First-principles data

compound  symmetry  case  expt.  theory  remark  highest zone-center phonon [cm-1]
HfNI  -  sheet, +1% biaxial strain in its plane  -  PET-OMat-S+D3(BJ) (machine-learned potential)  without LO-TO splitting  655
Mn3Fe2Ni  Pmm2  -  -  MEAM (force field)  without LO-TO splitting  235
Ge11Sn  P3m1  -  -  DFT-PBE  without LO-TO splitting  272
Cu2Au  #164  under uniaxial strain of -3% in the [0001] direction  -  DFT (LDA)  without LO-TO splitting  266
Ru2TaTi  #123  under uniaxial strain of +2% in the [001] direction  -  DFT-PBE  without LO-TO splitting  269
Al2CuRu  #65  -  -  PET-MAD-S 1.6 (machine-learned potential)  without LO-TO splitting  437
AlTiLa2Se6  #123  -  -  MACE-MPA-0 (machine-learned potential)  without LO-TO splitting  315
delta-TaN  Fm-3m  -  -  SCAN  without LO-TO splitting  377
epsilon-indium(II) selenide  #187  -  highest zone-centre phonon 226 cm⁻¹ (Raman scattering)  PBE+D3(BJ)  without LO-TO splitting  223
HgZnSTe  #160  at the lattice parameters of CdHgSTe  -  DFT (LDA)  without LO-TO splitting  270
Al2NP  #115  -  -  PET-OMAD-S (machine-learned potential)  without LO-TO splitting  534
NbWS4  P-6m2  -  -  GFN1-xTB (tight binding)  without LO-TO splitting  434
VAlNa4O6  #22  -  -  SevenNet-l3i5 (machine-learned potential)  without LO-TO splitting  650
PtSe2  -  sheet  -  DFT (r2SCAN)  without LO-TO splitting  231
AlC  P63/mmc  -  -  MACE-MPA-0 (machine-learned potential)  without LO-TO splitting  530
4H-elemental silicon  -  -  Si (diamond cubic, Fd-3m): highest zone-centre phonon 520 cm⁻¹ (single crystal, micro-Raman)  DFT (LDA)  without LO-TO splitting  518